Simulation summary

compound & symmetry & system & functional & remark & result & observed \\
\hline
CuCo2Ni & P4/mmm & - & optB88-vdW & - & calculated bandgap 0.00 eV & - \\
In$_4$GaAlN$_6$ & No. 8 & under uniaxial strain of +1% in the [001] direction & HSE06@PBE & - & calculated bandgap 1.31 eV & - \\
Fe7Pt8Ni & Cmmm & at 8 GPa & DFT-PBEsol & - & longest center-to-vertex distance in the Pt coordination polyhedron 2.667 Å; ΔV/V -3.124 % & - \\
hafnium silicate (HfSiO$_4$) & No. 65 & - & DFT (LDA) & doubtful & average distance from the Hf site to its 6 nearest neighbors 2.037 Å & - \\
BaSrHf2O6 & P42/mcm & - & DFT (LDA) & doubtful: it includes the strain energy of another functional's geometry & total energy with respect to the I$\bar{4}$2m-ordered phase -1.865 meV atom⁻¹ & - \\
ZrSnPtSe6 & R3 & - & MS2 & - & calculated bandgap 0.67 eV & - \\
Na$_3$LiZn$_2$S$_4$ & No. 44 & +2.4% strain along the [100] axis, no transverse cell relaxation & DFT-r2SCAN & - & mean NN distance 2.488 Å; shortest Li–neighbor distance in the first coordination shell 2.310 Å; longest center-to-vertex distance in the Li coordination polyhedron 2.363 Å & - \\
monoclinic ReMo$_{3}$S$_{6}$Se$_{2}$ & Cm & (100) plane strained biaxially by -1.5% & PBE+D3(BJ) & - & average DOS within approximately ±0.4 eV of the Fermi level 0.222 states/eV per atom; strain energy per atom 5.829 meV atom⁻¹; average in-plane normal stress (+ tensile, − compressive) -3.513 GPa & - \\
Li6TeO6 & R-3 & - & DFT-PBE & - & atomic volume 10.2 Å3/atom & volume = 9.69 Å³/atom (diffraction) \\
AlB2-type ThAl$_2$ & - & under uniaxial strain of -1.2% in the [0001] direction & DFT-r2SCAN & - & lattice parameter a 4.417 Å; lattice parameter c 4.140 Å; density 6.790 g/cc; mean NN distance 2.795 Å; shortest Al–neighbor distance in the first coordination shell 2.550 Å; longest center-to-vertex distance in the Al coordination polyhedron 2.550 Å & unstrained ThAl2 (AlB2 type, P6/mmm): a = 4.393, c = 4.164 Å (X-ray powder diffraction), density = 6.84 g/cm³ (powder, experimental density) \\
Ru$_2$CoCu & No. 25 & - & PET-OMat-S (machine-learned potential) & - & lowest optical phonon frequency at Γ (imaginary shown as negative) 115.9 cm⁻¹ & - \\
SbZn$_3$ & No. 221 & lattice parameters set to TiZn$_3$ values & DFT-PBEsol & - & average DOS within approximately ±0.2 eV of the Fermi level 0.302 states/eV per atom & - \\